Computed values

formula & space group & theory & volume per atom [A^3/atom] & lab value \\
\hline
wurtzite magnesium telluride & P6_3mc & PET-OMAD-S+D3(BJ) (machine-learned potential) & 32 & volume = 33.00 Å³/atom (diffraction) \\